Simulation summary

Q: What does LDA give for AlB2-type MgB₂?
A: The longitudinal wave velocity v_l is 10.9 km/s, the shear wave velocity is 6.80 km/s and the characteristic Debye temperature Θ is 1041 K.
As measured, MgB2 (P6/mmm) has a Debye temperature of 900 K (calorimetric, specific heat).

Q: What does revPBE give for spinel Cr₂FeS₄ (Fd-3m)?
A: The longitudinal wave velocity v_l is 5.82 km/s, the shear wave velocity is 3.20 km/s and the characteristic Debye temperature Θ is 407 K.
In experiments on it, the Debye temperature is 250 K (cubic spinel, Moessbauer Debye temperature, Moessbauer spectroscopy).

Q: What does vdW-DF3-opt2 give for AlB2-type TaB₂ (P6/mmm)?
A: The longitudinal wave velocity v_l is 6.85 km/s, the shear wave velocity is 4.02 km/s and the characteristic Debye temperature Θ is 633 K.
As measured, TaB2 (P6/mmm) has a Debye temperature of 452 K (calorimetric, low-temperature heat capacity).

Q: What does LDA give for Al (Fm-3m)?
A: The longitudinal wave velocity v_l is 6.77 km/s, the shear wave velocity is 3.43 km/s and the characteristic Debye temperature Θ is 456 K.
When Al (Fm-3m) is measured, the longitudinal speed of sound is 6.32 km/s (at 5 MHz), the transverse speed of sound is 3040 m/s, or 3.04 km/s (298 K, rolled) and the Debye temperature is 398 K (calorimetric, fitted to heat capacity curve).

Q: What does BLYP give for L12 Rh₃Ti?
A: The longitudinal wave velocity v_l is 5.92 km/s, the shear wave velocity is 3.32 km/s and the characteristic Debye temperature Θ is 444 K.
Experiment gives it a Debye temperature of 526 K (calorimetric).

Q: What does revTPSS give for intermetallic LaV₂Al₂₀ (Fd-3m)?
A: The longitudinal wave velocity v_l is 7.37 km/s, the shear wave velocity is 4.41 km/s and the characteristic Debye temperature Θ is 570 K.
As measured, it has a Debye temperature of 430 K (CeCr2Al20-type cubic, powder, calorimetric, heat capacity).

Task: estimate the rVV10 result for rock-salt AgBr (Fm-3m).
Answer: longitudinal wave velocity v_l 3.07 km/s, shear wave velocity 1.27 km/s and characteristic Debye temperature Θ 145 K
Measurements on it find a longitudinal speed of sound of 2.9 km/s and a Debye temperature of 150 K.

Q: What does PBEsol give for rock-salt PbTe (Fm-3m)?
A: The longitudinal wave velocity v_l is 3.13 km/s, the shear wave velocity is 1.81 km/s and the characteristic Debye temperature Θ is 175 K.
In the lab, it shows a longitudinal speed of sound of 2900 m/s, or 2.9 km/s (NaCl type), a transverse speed of sound of 1610 m/s (300 K, ultrasonic pulse-echo) and a Debye temperature of 168 K (rocksalt, single crystal, calorimetric, thermal relaxation calorimetry).

Q: What does revTPSS give for PbTaSe2 (P-6m2)?
A: The longitudinal wave velocity v_l is 3.08 km/s, the shear wave velocity is 1.38 km/s and the characteristic Debye temperature Θ is 102 K.
Experiment gives it a Debye temperature of 144 K (single crystal, calorimetric, low-temperature heat capacity).

Task: estimate the RPBE result for intermetallic PtHg₂ (P4/mmm).
Answer: longitudinal wave velocity v_l 2.72 km/s, shear wave velocity 1.29 km/s and characteristic Debye temperature Θ 146 K
Experimentally, PtHg2 (P4/mmm) has a Debye temperature of 167 K (tetragonal, from recoil-free fraction, two-phase HgPt + Hg2Pt sample, 199Hg Mössbauer spectroscopy).

Q: What does PBE give for fluorite-type CoSi2 (Fm-3m)?
A: The longitudinal wave velocity v_l is 7.39 km/s, the shear wave velocity is 3.70 km/s and the characteristic Debye temperature Θ is 523 K.
As measured, it has a Debye temperature of 520 K (calorimetric, low-temperature specific heat).

Q: What does PBE+D3 give for EuOs4Sb12 (Im-3)?
A: The longitudinal wave velocity v_l is 4.23 km/s, the shear wave velocity is 2.26 km/s and the characteristic Debye temperature Θ is 258 K.
As measured, it has a Debye temperature of 304 K (filled skutterudite, single crystal, calorimetric, with separate Einstein mode).

Q: What does r2SCAN give for Ti₂CS (P6₃/mmc)?
A: The longitudinal wave velocity v_l is 8.99 km/s, the shear wave velocity is 5.50 km/s and the characteristic Debye temperature Θ is 778 K.
Experimentally, it has a longitudinal speed of sound of 8.2 km/s (polycrystal), a transverse speed of sound of 5248 m/s (polycrystal) and a Debye temperature of 765 K (hexagonal 211 MAX phase, ceramic, calorimetric, specific heat).

Q: What does vdW-DF3-opt2 give for titanium aluminum carbide (Ti₃AlC₂) (P6₃/mmc)?
A: The longitudinal wave velocity v_l is 8.88 km/s, the shear wave velocity is 5.53 km/s and the characteristic Debye temperature Θ is 779 K.
Experiment gives Ti3AlC2 (P63/mmc) a longitudinal speed of sound of 8.88 km/s (polycrystal, ultrasonic pulse-echo), a transverse speed of sound of 5.44 km/s (polycrystal, ultrasonic pulse-echo) and a Debye temperature of 765 K (312 MAX phase, calorimetric).

Task: estimate the revPBE+D3 result for indium antimonide (InSb).
Answer: longitudinal wave velocity v_l 3.49 km/s, shear wave velocity 1.87 km/s and characteristic Debye temperature Θ 188 K
Experiment gives InSb (F-43m) a longitudinal speed of sound of 3.4 km/s, a transverse speed of sound of 1.91 km/s (293 K) and a Debye temperature of 202 K.

Task: estimate the r2SCAN+D3 result for distorted-rutile NbO₂ (I4₁/a).
Answer: longitudinal wave velocity v_l 7.84 km/s, shear wave velocity 3.93 km/s and characteristic Debye temperature Θ 574 K
Experimentally, it has a longitudinal speed of sound of 7.877 km/s (tetragonal, 298 K, Hill average from single-crystal constants, ultrasonic pulse), a transverse speed of sound of 4.069 km/s (tetragonal, 298 K, Hill average from single-crystal constants, ultrasonic pulse) and a Debye temperature of 597.1 K (tetragonal, 298 K, from elastic constants, Hill average from single-crystal constants, ultrasonic pulse).

Q: What does BEEF-vdW give for haydeeite (Cu₃MgO₆H₆Cl₂)?
A: The longitudinal wave velocity v_l is 4.65 km/s, the shear wave velocity is 2.67 km/s and the characteristic Debye temperature Θ is 382 K.

Q: What does rev-vdW-DF2 give for Au?
A: The longitudinal wave velocity v_l is 3.11 km/s, the shear wave velocity is 1.04 km/s and the characteristic Debye temperature Θ is 135 K.
In experiments on it, the longitudinal speed of sound is 3.355 km/s (cubic, 0 K), the transverse speed of sound is 1200 m/s, or 1.2 km/s (293 K, hard-drawn) and the Debye temperature is 165 K (compiled low-temperature limit).

Q: What does optB86b-vdW give for rock-salt EuO?
A: The longitudinal wave velocity v_l is 4.73 km/s, the shear wave velocity is 2.77 km/s and the characteristic Debye temperature Θ is 363 K.
When EuO (Fm-3m) is measured, the Debye temperature is 353 K.

Task: estimate the revPBE result for Mo (Im-3m).
Answer: longitudinal wave velocity v_l 6.40 km/s, shear wave velocity 3.41 km/s and characteristic Debye temperature Θ 450 K
As measured, it has a longitudinal speed of sound of 6.44 km/s (polycrystal), a transverse speed of sound of 3350 m/s, or 3.35 km/s (298 K) and a Debye temperature of 450 K (low-temperature value).

Q: What does PBE+D3 give for calcium iron antimonide (CaFe₄Sb₁₂) (Im-3)?
A: The longitudinal wave velocity v_l is 4.61 km/s, the shear wave velocity is 2.61 km/s and the characteristic Debye temperature Θ is 305 K.

Task: estimate the rev-vdW-DF2 result for Ti2AlN (P63/mmc).
Answer: longitudinal wave velocity v_l 8.59 km/s, shear wave velocity 5.26 km/s and characteristic Debye temperature Θ 734 K
Experiment gives it a longitudinal speed of sound of 8700 m/s (211 MAX phase), a transverse speed of sound of 5100 m/s (211 MAX phase) and a Debye temperature of 730 K (polycrystal, from elastic constants, ultrasonic pulse echo).

Task: estimate the BEEF-vdW result for chromium phosphide (CrP₄) (C2/c).
Answer: longitudinal wave velocity v_l 7.35 km/s, shear wave velocity 4.76 km/s and characteristic Debye temperature Θ 608 K

Q: What does SCAN give for intermetallic CaBi₂ (Cmcm)?
A: The longitudinal wave velocity v_l is 2.91 km/s, the shear wave velocity is 1.58 km/s and the characteristic Debye temperature Θ is 167 K.
In experiments on CaBi2 (Cmcm), the Debye temperature is 157 K (orthorhombic ZrSi2 type, single crystal, calorimetric, low-temperature specific heat in 500 Oe).

Task: estimate the rVV10 result for cubic NiSe₂.
Answer: longitudinal wave velocity v_l 4.35 km/s, shear wave velocity 2.26 km/s and characteristic Debye temperature Θ 286 K
Experimentally, NiSe2 (Pa-3) has a Debye temperature of 297 K (calorimetric, near 0 K, from T^3 law).

Q: What does PBE+D3 give for perovskite MnGdO₃?
A: The longitudinal wave velocity v_l is 5.71 km/s, the shear wave velocity is 2.84 km/s and the characteristic Debye temperature Θ is 418 K.
When it is measured, the Debye temperature is 474 K (orthorhombic, 300 K).

Q: What does PBEsol give for cubic CdF₂?
A: The longitudinal wave velocity v_l is 4.84 km/s, the shear wave velocity is 2.20 km/s and the characteristic Debye temperature Θ is 307 K.
In the lab, CdF2 (Fm-3m) shows a longitudinal speed of sound of 4.829 km/s (fluorite, 295 K, Hill average of single-crystal constants, ultrasonic pulse), a transverse speed of sound of 2.26 km/s (fluorite, 295 K, Hill average of single-crystal constants, ultrasonic pulse) and a Debye temperature of 328 K.

Q: What does r2SCAN give for β-GaS (P6₃/mmc)?
A: The longitudinal wave velocity v_l is 3.56 km/s, the shear wave velocity is 2.14 km/s and the characteristic Debye temperature Θ is 193 K.
Experiment gives it a Debye temperature of 215 K (hexagonal).

Task: estimate the AM05 result for ThCr2Si2-type Pd₂BaAs₂ (I4/mmm).
Answer: longitudinal wave velocity v_l 3.95 km/s, shear wave velocity 2.14 km/s and characteristic Debye temperature Θ 257 K
In experiments on Pd2BaAs2 (ThCr2Si2-type tetragonal, I4/mmm), the Debye temperature is 144 K (single crystal, calorimetric, specific heat).

Q: What does BEEF-vdW give for Nb (Im-3m)?
A: The longitudinal wave velocity v_l is 4.96 km/s, the shear wave velocity is 1.85 km/s and the characteristic Debye temperature Θ is 233 K.
As measured, Nb (Im-3m) has a longitudinal speed of sound of 5068 m/s (293 K), a transverse speed of sound of 2092 m/s (293 K) and a Debye temperature of 277 K (low-temperature limit).

Task: estimate the r2SCAN+D3 result for body-centered cubic K.
Answer: longitudinal wave velocity v_l 2.49 km/s, shear wave velocity 1.24 km/s and characteristic Debye temperature Θ 93.1 K
Experiment gives it a longitudinal speed of sound of 2600 m/s, or 2.6 km/s, a transverse speed of sound of 1.22 km/s (293 K) and a Debye temperature of 100 K (approximate value).

Task: estimate the rev-vdW-DF2 result for chalcopyrite SnZnAs₂ (I-42d).
Answer: longitudinal wave velocity v_l 4.23 km/s, shear wave velocity 2.39 km/s and characteristic Debye temperature Θ 265 K
When it is measured, the transverse speed of sound is 2.49 km/s and the Debye temperature is 271 K (from data near 4 K, thermal conductivity).